First-principles data

IrRhNi (Imm2); PBEsol; average volume per atom: 13 A^3/atom
BeHg2BiF7 (Pc); HSE06; average volume per atom: 17 A^3/atom
LiBF4 (I41/a); r2SCAN; average volume per atom: 11 A^3/atom [measured: LiBF4 (P3121): volume 12.67 Å³/atom (200 K, diffraction)]
HgW2AsS3 (P-6m2); r2SCAN; average volume per atom: 28 A^3/atom
CuBe4As3 (Ibca); r2SCAN; average volume per atom: 15 A^3/atom
TiCeO4 (P4/nbm); r2SCAN+rVV10; average volume per atom: 12 A^3/atom
La3Th (P21/m); r2SCAN+rVV10; average volume per atom: 35 A^3/atom
WO2Br2 (Cc); r2SCAN+rVV10; average volume per atom: 22 A^3/atom
CuFeS2 (I-42d); r2SCAN; average volume per atom: 18 A^3/atom [measured: volume 18.22 Å³/atom (diffraction)]
Zr5Cu3Te12 (P-3m1); r2SCAN; average volume per atom: 30 A^3/atom
LaPO4 (P6222); r2SCAN; average volume per atom: 16 A^3/atom [measured: LaPO4 (P21/c): volume 12.66 Å³/atom (diffraction)]
Tl2BrF (I4/mcm); rev-vdW-DF2; average volume per atom: 28 A^3/atom
Sr4Sb2O (I4mm); r2SCANh; average volume per atom: 31 A^3/atom
Ti2ZnPbO6 (R3); r2SCAN; average volume per atom: 11 A^3/atom
Ga6S7 (P3m1); r2SCAN; average volume per atom: 22 A^3/atom
RhSbTe (P21/c); r2SCAN; average volume per atom: 23 A^3/atom
Pb2CaAs2 (R-3m); rev-vdW-DF2; average volume per atom: 29 A^3/atom
Co3Te4 (C2/m); r2SCAN+rVV10; average volume per atom: 21 A^3/atom
BeCsI3 (Immm); r2SCAN+rVV10; average volume per atom: 40 A^3/atom
GaB2F7 (P1); r2SCAN+D4; average volume per atom: 14 A^3/atom
TaHf2O2N3 (Cmcm); r2SCAN; average volume per atom: 13 A^3/atom
BiBaO2Br (I4mm); r2SCAN; average volume per atom: 23 A^3/atom
PdK2BrF3 (Amm2); r2SCAN; average volume per atom: 20 A^3/atom
Hf2NH (P3m1); r2SCAN; average volume per atom: 12 A^3/atom
GeI2 (R-3m); r2SCAN+D4; average volume per atom: 36 A^3/atom [measured: GeI2 (P-6m2): volume 32.94 Å³/atom (diffraction)]
MgZnGa (P63mc); r2SCAN; average volume per atom: 18 A^3/atom
Ni2Ca3Se2 (R-3m); r2SCAN; average volume per atom: 22 A^3/atom
zinc-blende AlN; r2SCAN+rVV10; average volume per atom: 10 A^3/atom [measured: AlN (P63mc): volume 10.43 Å³/atom (diffraction)]
Ag2WS4 (I-42m); r2SCAN; average volume per atom: 26 A^3/atom
Pt3Mg2LiSb3 (P3m1); r2SCAN; average volume per atom: 20 A^3/atom
PtGe4S4 (I-4); r2SCAN; average volume per atom: 24 A^3/atom
BaCsI3 (Cmcm); r2SCAN+rVV10; average volume per atom: 51 A^3/atom